First-principles data

r2SCAN gives MnWB (P4/mbm) (remark: doubtful) a mean atomic volume of 10.8 A^3/atom. rMS-RPBEl predicts that CaPdAgSn2 (I-4m2) has a mean atomic volume of 24.0 A^3/atom. PBEsol predicts that trigonal PdRbCsSi2 (#156) has a mean atomic volume of 41.5 A^3/atom. r2SCAN gives monoclinic MgSbSe2I (#12) a mean atomic volume of 28.3 A^3/atom. r2SCAN predicts that Ca3WO6 (Fm-3m) has a mean atomic volume of 13.8 A^3/atom. As measured, Ca3WO6 (P21/c) has a volume of 12.91 Å³/atom (diffraction). PBEsol predicts that orthorhombic Ni2RhCr (#22) (+1.2% isotropic strain within the (001) plane) (remark: doubtful: it relaxed to a cell whose proportions differ from the given one's by over 8%) has a mean atomic volume of 11.6 A^3/atom. PET-OMat-S+D3(BJ) (machine-learned potential) predicts that Ruddlesden–Popper Sr3Ti2O7 (I4/mmm) has a mean atomic volume of 13.0 A^3/atom. As measured, it has a volume of 12.92 Å³/atom (diffraction). PBEsol predicts that AgInTe2 (I-42d) (at 3 GPa) has a mean atomic volume of 31.1 A^3/atom. Measurements on AgInTe2 (I-42d) at ambient pressure find a volume of 33.02 Å³/atom (diffraction). MACE-MPA-0 (machine-learned potential) gives hexagonal ZrTiN2 (#187) a mean atomic volume of 10.8 A^3/atom. SevenNet-0+D3(BJ) (machine-learned potential) predicts that orthorhombic Al3GaP4 (#25) (+0.75% isotropic strain within the (100) plane) has a mean atomic volume of 20.4 A^3/atom. PBEsol predicts that tetragonal Al7MgSr2 (#115) has a mean atomic volume of 22.4 A^3/atom. MACE-MPA-0 (machine-learned potential) predicts that rhombohedral BiLaMg2O6 (#146) (ordered R3 structure with 25% unlike-atom pairs) has a mean atomic volume of 13.1 A^3/atom. MACE-MPA-0 (machine-learned potential) predicts that orthorhombic Ni5PdFe2 (#55) (-0.5% isotropic strain within the (001) plane) has a mean atomic volume of 11.8 A^3/atom. PET-MAD-S 1.6 (machine-learned potential) gives tetragonal Sn8La2SrBa5 (#139) a mean atomic volume of 35.7 A^3/atom. PET-OMat-S (machine-learned potential) predicts that TaRhNi4 (F-43m) (-2% biaxial strain in the (111) plane) has a mean atomic volume of 11.9 A^3/atom. PBEsol predicts that orthorhombic NiCsO2 (#63) (ferromagnetic (010) sheets with alternating magnetization) has a mean atomic volume of 21.3 A^3/atom. PBEsol gives hexagonal V4C2InSn (#187) a mean atomic volume of 13.0 A^3/atom. MACE-MPA-0 (machine-learned potential) gives monoclinic SnMg2O3 (#10) a mean atomic volume of 12.5 A^3/atom. r2SCAN gives hexagonal RuTiAs (#189) a mean atomic volume of 14.9 A^3/atom. r2SCAN predicts that trigonal Bi2AcLi2Na (#164) has a mean atomic volume of 27.3 A^3/atom. HSE06 gives trigonal InGeP (#156) (-1.5% isotropic strain within the (0001) plane) a mean atomic volume of 24.2 A^3/atom. PBEsol gives Ga2GeTe (Aem2) a mean atomic volume of 26.5 A^3/atom. revTPSS gives WRu2Pt (Amm2) (-1% biaxial strain in the (001) plane) a mean atomic volume of 14.1 A^3/atom. LDA predicts that V2Mo3 (R-3m) has a mean atomic volume of 14.0 A^3/atom. r²SCAN+D3(BJ) predicts that monoclinic SiF4 (#15) (+1% isotropic strain within the (001) plane) has a mean atomic volume of 13.8 A^3/atom. Experiment gives unstrained SiF4 (I-43m) a volume of 15.83 Å³/atom (diffraction). r2SCAN predicts that tetragonal Ga2AsBi (#122) (external pressure of 4.5 GPa) has a mean atomic volume of 25.2 A^3/atom. r2SCAN predicts that cubic K2SnBr6 (Fm-3m) has a mean atomic volume of 33.5 A^3/atom. PBEsol gives monoclinic SiO2 (#12) a mean atomic volume of 8.2 A^3/atom. In the lab, SiO2 (P3221) shows a volume of 12.54 Å³/atom (diffraction). r2SCAN gives Sr3NbFe2Se9 (P-3m1) (remark: doubtful) a mean atomic volume of 24.9 A^3/atom. PET-MAD-S 1.6 (machine-learned potential) gives SrCu2GeSb2 (P-3m1) (-2% biaxial strain in the (0001) plane) a mean atomic volume of 22.4 A^3/atom. r²SCAN+SOC gives orthorhombic Cd5FeZr6 (#71) a mean atomic volume of 20.6 A^3/atom. r²SCAN+D3(BJ) predicts that LiYBr4 (P2/m) (+2% uniaxial strain along [010]) has a mean atomic volume of 29.3 A^3/atom.